PtSSe (P6$_3$mc) by PBE+D3(BJ) => energy relative to the P3m1 ordering with 25% unlike pairs -2.833 meV per atom
LiSb$_3$O$_8$ (P2$_1$/c), at 3 GPa by GGA-PBEsol => conduction-band effective mass 0.31 m₀
ZrB$_2$ (zirconium boride) (P6/mmm), on the lattice of TaB2 by PET-OMat-S (machine-learned potential) => elastic modulus C$_{44}$ 361.7 GPa, Voigt-Reuss-Hill Poisson ratio ν$_{VRH}$ 0.173, v$_L$ (polycrystal) 10.49 km/s, polycrystalline transverse sound velocity 6.595 km/s, Debye temperature (elastic) 1031 K [observed: unstrained ZrB2 (P6/mmm): C44 = 247.5 GPa (single crystal, 300 K), Poisson's ratio = 0.11 (polycrystal), Debye temperature = 585 K]
Hf3TiS8 (P2/m) by r²SCAN (remark: doubtful) => conduction-band effective mass 0.66 m₀
Li$_2$TaNbSe$_6$ (R3) by GGA-PBE (remark: doubtful: it includes the strain energy of another functional's geometry) => heat of formation -0.8 eV atom⁻¹
CoPd (R-3m), -1.5% biaxial strain in the (10-10) plane by EAM (force field) => strain-induced change in total energy 5.300 meV per atom, average of the two in-plane principal stresses (tension taken as positive) -4.302 GPa
Ge2Au2Te5 (P-3m1) by GGA-PBEsol => heat of formation -0.1 eV atom⁻¹
CdI2-type iron dibromide, -1% uniaxial strain along [11-20] by LDA => average volume per atom 23 Å^3/atom [observed: unstrained FeBr2 (P-3m1): volume = 25.63 Å³/atom (293 K, diffraction)]
H$_{12}$CrN$_4$Cl$_2$I (C2/m) by GGA-PBEsol => highest spin moment of any atom 2.842 μ_B
wurtzite indium monophosphide, +2% biaxial strain in the (0001) plane, other dimensions held by PBE+D3(BJ) => strain-induced change in total energy 9.697 meV per atom, average of the two in-plane principal stresses (tension taken as positive) 2.840 GPa
zinc-blende indium monobismuthide, +2% biaxial strain in the (110) plane by LAK => calculated E$_g$ 0.0 eV
Zr$_2$SiGeTe$_8$ (Pmmm) by PET-OMat-S (machine-learned potential) => heat of formation -0.2 eV atom⁻¹
Fe$_3$SSe$_2$ (P4/nmm), -0.8% biaxial strain in the (001) plane by rev-vdW-DF2 => DOS within ~0.4 eV of E$_F$ 0.735 states/eV per atom, spin polarization near E$_F$ -1.67 %, highest spin moment of any atom 0.068 μ_B, strain-induced change in total energy 1.415 meV per atom, average of the two in-plane principal stresses (tension taken as positive) -1.443 GPa
AgHF$_2$ (silver hydrogen difluoride) (R$\bar{3}$m), at 4 GPa by HSE06@PBE => calculated E$_g$ 3.3 eV
Pb$_2$ZrTiO$_6$ (lead zirconate titanate 50/50) (P4mm), -3% uniaxial strain along [110] by PBEsol0 => calculated E$_g$ 3.5 eV
HfZrCl$_8$ (P2) by r2SCAN+D3(BJ) (remark: doubtful) => hole conductivity effective mass (directional harmonic mean) 1.947 m₀
Ge$_5$Si (Imm2), +1% biaxial strain in the (001) plane by r²SCAN => average volume per atom 23 Å^3/atom
C36 Laves phase NbCo$_2$, +0.8% uniaxial strain along [1-100] by GGA-PBEsol => DOS within ~0.4 eV of E$_F$ 1.495 states/eV per atom, strain-induced change in total energy 0.785 meV per atom, uniaxial stress (+ tensile, − compressive) 2.680 GPa
HfVCN (R3m) by SCAN (remark: doubtful: it includes the strain energy of another functional's geometry) => heat of formation -1.2 eV atom⁻¹
L12 Pt$_3$Sn, at 2.5 GPa by MACE-MPA-0 (machine-learned potential) => average volume per atom 17 Å^3/atom [observed: Pt3Sn (Pm-3m) at ambient pressure: volume = 16.00 Å³/atom (diffraction)]
TiNiSi2 (P4/mmm) by GGA-PBE => DOS within ~0.2 eV of E$_F$ 0.478 states/eV per atom, Fermi velocity averaged over the Fermi surface 4.082 10⁵ m/s
Y$_3$Pt$_2$Ga$_9$ (Immm), +1% biaxial strain in the (100) plane, other dimensions held by GGA-PBE => mean distance to the closest neighbouring atom 2.712 Å, shortest Pt nearest-neighbour distance 2.575 Å, longest Pt–neighbour distance in the first coordination sphere 2.650 Å
Li2NbAsO6 (R3) by PW91 => conduction-band effective mass 1.16 m₀
Sn2SSe2Te (P3m1) by rev-vdW-DF2 => average volume per atom 27 Å^3/atom
Nb3Sn (P63/mmc) by GGA-PBE => DOS within ~0.2 eV of E$_F$ 1.206 states/eV per atom
FeCo$_2$NiB$_2$ (Fmm2), -2% biaxial strain in the (100) plane by GGA-PBE => total magnetic moment per atom 0.7 Bohr magnetons per atom
W3MoO12 (P4mm), +2% biaxial strain in the (001) plane by LDA => calculated E$_g$ 0.0 eV
TaMoN$_2$ (P$\bar{3}$m1) by PW91 => DOS within ~0.2 eV of E$_F$ 0.390 states/eV per atom
ZrNiGe$_2$Si$_2$ (C2) by LDA (remark: doubtful: it includes the strain energy of another functional's geometry) => heat of formation -0.2 eV atom⁻¹
HfTaAlC (P$\bar{3}$m1), P-3m1 order with 17% unlike pairs by r²SCAN (remark: doubtful) => energy relative to the P$\bar{3}$m1 ordering with 0% unlike pairs -16.22 meV per atom
Mo$_6$Co$_4$Ni$_2$B (Fd$\bar{3}$m) by GGA-PBE => total magnetic moment per atom 0.0 Bohr magnetons per atom
RuAsBr (P-6m2), on the lattice of MoAsBr by rev-vdW-DF2 => mean distance to the closest neighbouring atom 2.586 Å, average distance from the Ru site to its 6 nearest neighbors 2.586 Å